First-principles data

## ordered Sn₀.₁₂₅Si₀.₈₇₅ in R3, P = 3 GPa
GFN1-xTB (tight binding) results
volume per atom: 19.9 Å³ per atom

## In8P5As2Sb in R3m
vdW-DF-C09 results
volume per atom: 27.7 Å³ per atom

## titanium orthosilicate in F4̄3m, (001) in-plane biaxial strain of +1.5%
DFT-PBEsol results
volume per atom: 20.9 Å³ per atom

## cubic caesium cadmium bromide
DFT (LDA) results
volume per atom: 31.2 Å³ per atom
experiment: volume = 30.28 Å³/atom (diffraction)

## ZrNb₂Sr₃O₉ in P3̄m1
WC results
volume per atom: 13.4 Å³ per atom

## VWN₂ in P4/mmm
DFT-PBE results
remark: doubtful
volume per atom: 9.6 Å³ per atom

## AlGaO₃ in R3c, (0001) in-plane biaxial strain of -0.8%
DFT-PBE results
volume per atom: 9.3 Å³ per atom

## NiPtFeMn in P4mm
MACE-MPA-0 (machine-learned potential) results
volume per atom: 13.5 Å³ per atom

## zirconium(IV) sulfide in Pca2₁
PET-OMat-S (machine-learned potential) results
volume per atom: 20.3 Å³ per atom

## AlAg₆Sb in Pmm2
DFT-PBE results
volume per atom: 18.6 Å³ per atom

## Ni₃O₄ in Fd3̄m, (001) in-plane biaxial strain of +1%
PET-OMat-S (machine-learned potential) results
volume per atom: 10.3 Å³ per atom

## NiRuGe₂ in Pmc2₁, (001) in-plane biaxial strain of +2.4%
DFT-r2SCAN results
volume per atom: 14.4 Å³ per atom

## ordered Sn₀.₁₂₅Si₀.₈₇₅C in Pm
DFT-PBE results
volume per atom: 11.2 Å³ per atom

## WSnO₅ in I4mm
DFT-PBEsol results
volume per atom: 18.7 Å³ per atom

## cubic perovskite lead metastannate
PET-OMAD-S (machine-learned potential) results
volume per atom: 13.5 Å³ per atom
experiment: PbSnO3 (Fd-3m): volume = 15.39 Å³/atom (diffraction)

## calcite-type ferric borate in R3̄c
PET-OMat-S (machine-learned potential) results
remark: not the ground state
volume per atom: 9.3 Å³ per atom
experiment: volume = 8.95 Å³/atom (diffraction)

## Ga₂AlIn₃P₆ in P31m, (0001) in-plane biaxial strain of +2%
DFT-PBEsol results
volume per atom: 23.4 Å³ per atom

## TaVO5 in Pmn21
DFT-PBE results
volume per atom: 13.3 Å³ per atom
experiment: TaVO5 (Pnma): volume = 16.19 Å³/atom (diffraction)

## rutile-type zirconium dioxide
rigid-ion Morse (force field) results
volume per atom: 12.8 Å³ per atom
experiment: ZrO2 (P21/c): volume = 11.73 Å³/atom (298 K, diffraction)

## Ni₃Pt in C2/m, ε_[001] = +1%, uniaxial
PET-OMat-S (machine-learned potential) results
volume per atom: 12.2 Å³ per atom

## Sn₂CdO₃ in C2/m, ε_[010] = -2.4%, uniaxial
r2SCAN+D3(BJ)-ATM results
volume per atom: 17.3 Å³ per atom

## Co₃Ir₂Ru in P3m1
MACE-MPA-0 (machine-learned potential) results
volume per atom: 12.9 Å³ per atom

## Fe₃Y in R3̄m, (0001) in-plane biaxial strain of +2%
DFT-PBEsol results
volume per atom: 14.6 Å³ per atom

## zinc-blende gallium(III) nitride
SevenNet-0+D3(BJ) (machine-learned potential) results
volume per atom: 11.5 Å³ per atom
experiment: GaN (P63mc): volume = 11.52 Å³/atom (diffraction)